SevenNet-0 (machine-learned potential) run on NiRu3Si8 in #221 finished: E_f = -0.38 eV per atom
RPBE run on FeCoNi2B4 in #6, manganese incorporated on the iron sublattice, site fraction 1/4 (remark: doubtful: it includes the strain energy of another functional's geometry) finished: substitution energy E_sub = -0.15 eV
PET-OMat-S (machine-learned potential) run on Sn3PbSe2S2 in #123 finished: E_f = -0.44 eV per atom
PBE+D3(BJ) run on Ga2TeSe in P-3m1, sheet, 1 layer finished: E_f = -0.34 eV per atom
EAM (force field) run on Pt2Pd3 in #12 finished: lowest optical phonon frequency at Γ (imaginary shown as negative) = 84.01 cm⁻¹
r²SCAN run on W (remark: doubtful) finished: calculated density = 19.11 g/cm³ [lab value: density 19.3 g/cm³ (cubic)]
r2SCAN+rVV10 run on ScSb3Se2Te4 in #6, ultrathin sheet, 2-layer (remark: doubtful) finished: IP = 5.42 eV
PBE+D3(BJ) run on Cd2ZnS3(100) surface in #119, 8.1-Å-thick slab finished: EA = 4.20 eV
LDA run on vacancy-ordered double perovskite Cs2SnCl6 in Fm-3m finished: volume per atom = 26.8 Å^3/atom [lab value: volume 30.97 Å³/atom (diffraction)]
GGA-PBEsol run on PbFCl-type LaOCl(100) surface, 8.1-Å-thick slab finished: EA = 1.51 eV
PBE+D3 run on δ-GaSe in P63mc, sheet, 1 layer (remark: doubtful: it includes the strain energy of another functional's geometry) finished: E_f = -0.57 eV per atom
PET-OMat-S (machine-learned potential) run on Al4AsP3 in #215 finished: E_f = -0.59 eV per atom
PET-OMat-S (machine-learned potential) run on FePd(11-20) surface in #166, 4.1-Å-thick slab finished: E_surf = 1.73 J/m2
GGA-PBE run on Ta3NbSi4C8 in #156, antimony incorporated on the silicon sublattice (site 4 of 4), 8.33% Sb doping finished: N(E) within ~0.4 eV of EF = 0.229 states/eV per atom
GGA-PBE run on monoclinic HfO2(010) surface, 7.8-Å-thick slab finished: IP = 3.78 eV
LDA run on NiSi, (100)-cut slab, with a thickness of about 8 Å (remark: doubtful) finished: N(E) within ~0.2 eV of EF = 0.543 states/eV per atom
GGA-PBE run on TaWSe4, neutral W vacancy in a sheet, 36-atom cell finished: E_vac − EF = 5.30 eV
MACE-MPA-0 (machine-learned potential) run on PtS2 in #205 finished: E_f = -0.10 eV per atom [lab value: PtS2 (P-3m1): formation enthalpy -110.5 kJ/mol (298 K)]
GGA-PBE run on rutile-type SiO2, neutral vacancy on the silicon sublattice, 24-atom supercell (remark: doubtful: the moment doesn't fit the electron count, so bands are partly filled on this k-mesh) finished: calculated widest band gap in the vicinity of the Fermi level = 5.177 eV, calculated energy of the lowest unoccupied state relative to the highest occupied state = 0.000 eV [lab value: undoped SiO2 (P42/mnm): optical gap 8.75 eV (single crystal, 290 K, optical absorption threshold)]
GGA-PBEsol run on rock-salt PbSe in #225 finished: E_f = -0.54 eV per atom [lab value: formation enthalpy -99.5 kJ/mol (298.15 K, recalculated from 473-573 K data, electrochemical cell)]
GGA-PBEsol run on antifluorite Ca2Si(111) surface, 4.1-Å-thick slab finished: EA = 2.15 eV
LDA run on PbSnSeTe in R3m, (11-20) surface, 8.8 Å film finished: EA = 4.15 eV
GGA-PBEsol run on ZrN in #194 finished: volume per atom = 11.8 Å^3/atom [lab value: ZrN (Fm-3m): volume 11.99 Å³/atom (diffraction)]
GGA-PBEsol run on GaScIn2O6 in #146 finished: static dielectric constant ε0 = 15.1
GGA-PBEsol run on cubic MnZrF6, scandium incorporated on the zirconium sublattice, site fraction 1/4 finished: calculated widest band gap in the vicinity of the Fermi level = 1.996 eV, calculated energy of the lowest unoccupied state relative to the highest occupied state = 0.000 eV
GGA-PBEsol run on LaBiAl2O6 in I-42m, (100) surface, 10.7 Å film (remark: doubtful: it includes the strain energy of another functional's geometry) finished: E_surf = 1.34 J/m2
GGA-PBE run on GeSi4 in #8 finished: unit-cell parameter a = 6.774 Å, unit cell dimension b = 3.912 Å, length of lattice vector c = 16.09 Å
GGA-PBE run on Ti2SiGe in #10, neutral vacancy on the silicon sublattice, 24-atom supercell finished: average outward displacement of the defect's nearest neighbors = -0.013 Å, maximum change in position of a host atom = 0.045 Å
GGA-PBEsol run on Ti2GeSi3(001) surface in #13, 6.4-Å-thick slab finished: E_surf = 2.02 J/m2
rVV10 run on GeSc2SeTe3 in #44 finished: calculated E_gap = 0.30 eV
PBE+D3(BJ) run on beta-InSe finished: calculated minimum direct energy gap = 0.317 eV [lab value: band gap 1.27 eV (300 K, optical absorption)]
PBE+D3(BJ) run on 2H-TaS2, ultrathin sheet, 2-layer finished: E_vac − EF = 5.94 eV [lab value: TaS2 (P63/mmc): work function 5.6 eV]